First-principles data

Formula & Symmetry & Case & Method & Result & expt. \\
\hline
Li8SeS3 & Pm-3m & - & PBEsol & longitudinal speed of sound in a polycrystal 6.373 km/s; transverse speed of sound in a polycrystal 3.945 km/s; elastic Debye temperature 517.6 K & - \\
Ge$_3$Sn & P-4m2, #115 & - & GFN1-xTB (tight binding) & volume 26.1 Å³ per atom & - \\
TiAlN2 & P-4m2 & - & PBE & volume 11.5 Å³ per atom & - \\
MgRh$_2$O$_4$ & Fd-3m, #227 & using the MgAl$_2$O$_4$ cell parameters & PBEsol & electron effective mass 0.56 electron masses & - \\
Hf$_3$SiN$_4$ & Pm-3m, #221 & - & PBEsol & bulk modulus 243 GPa & - \\
cubic BAs & F-43m & at 3 GPa & PBEsol & Poisson's ratio (Hill average) 0.166; longitudinal speed of sound in a polycrystal 7.863 km/s; transverse speed of sound in a polycrystal 4.978 km/s; elastic Debye temperature 686.7 K & BAs (cubic, F-43m) at ambient pressure: Poisson's ratio 0.22; BAs (zincblende, F-43m) at ambient pressure: Debye temperature 800 K \\
CaNi$_2$Ge$_2$ & I4/mmm, #139 & - & PW91 & density of states within about 0.2 eV of the Fermi level 0.612 states/eV per atom & - \\
LaH & P6$_3$/mmc, #194 & - & r2SCAN & resistivity from phonons at 300 K (in the basal plane) 51.86 μΩ cm; resistivity from phonons at 300 K (along c) 44.60 μΩ cm; electrons' mean free path at 300 K 4.439 nm & - \\
wurtzite GeC & P63mc & at 4.5 GPa & GW (G0W0@PBEsol) & calculated smallest direct gap 4.035 eV & - \\
Ti$_2$Cd & I4/mmm, #139 & under biaxial strain of -0.8% in the (001) plane & vdW-DF-C09 & volume 17.5 Å³ per atom & unstrained Ti2Cd (I4/mmm): volume 18.36 Å³/atom (diffraction) \\
hexagonal close-packed Lu & - & at a pressure of 0.5 GPa & PET-OMAD-S (machine-learned potential) & bulk modulus 49 GPa & Lu (P63/mmc) at ambient pressure: bulk modulus 47.6 GPa (CRC handbook value) \\
rock-salt NaCl & Fm-3m, #225 & - & PBE & shear modulus (Hill average) 14.71 GPa; Young's modulus (Hill average) 36.81 GPa; elastic constant C11 50.32 GPa; elastic constant C12 11.89 GPa; elastic constant C44 12.28 GPa; Poisson's ratio (Hill average) 0.252 & shear modulus 14.9 GPa (halite, isotropic polycrystal average), Young's modulus 39 GPa (rock salt, approximate value), C11 49.4 GPa (295 K), C12 12.4 GPa (single crystal, 298 K, adiabatic), C44 12.7 GPa (rock-salt, single crystal, bending and twisting rods), Poisson's ratio 0.252 (rock salt, 295 K, Hill average of measured single-crystal constants, ultrasonic pulse) \\